At the r2SCAN+D3(BJ) level, the MgAg2Cu (100) surface (No. 139) (d_slab = 6.0 Å) shows a calculated band gap of 0.00 eV. At the optB86b-vdW level, the (110) surface of WFe2Al (P4/mmm) (4.0 Å film) shows a calculated band gap of 0.00 eV. According to HSE03, Zr2NbBi (No. 123) has a calculated band gap of 0.00 eV. According to OFR2, Sr2P (No. 227) has a calculated band gap of 0.00 eV. At the HSE level, Zr5RuCo4 (No. 123) shows a calculated band gap of 0.00 eV. At the r²SCAN level, the (10-10) surface of YRhZn (P-62m) (12.2 Å film) shows a calculated band gap of 0.00 eV. According to HSE, SrSbVO5 (No. 2) has a calculated band gap of 3.53 eV. According to r²SCAN, the Ca2Pt2Cd (010) surface (No. 71) (d_slab = 5.8 Å) has a calculated band gap of 0.00 eV. At the HSE level, Mg3Se2S (Pm) shows a calculated band gap of 3.79 eV. At the HISS level, a (010) surface slab of CaZrO3 (about 10 Å thick, orientation given in the ordered crystal's axes, with strontium in place of the outermost calcium) shows a calculated band gap of 2.71 eV. Experiment gives bulk SrCu2As2 (I4/mmm) a band gap of 0 eV (a metal, no gap). At the LDA level, the (100) surface of SrCu2As2 (P4/nmm) (10.6 Å film) shows a calculated band gap of 0.00 eV. According to HSE12s, Ba2LaAg6 (No. 191) has a calculated band gap of 0.00 eV.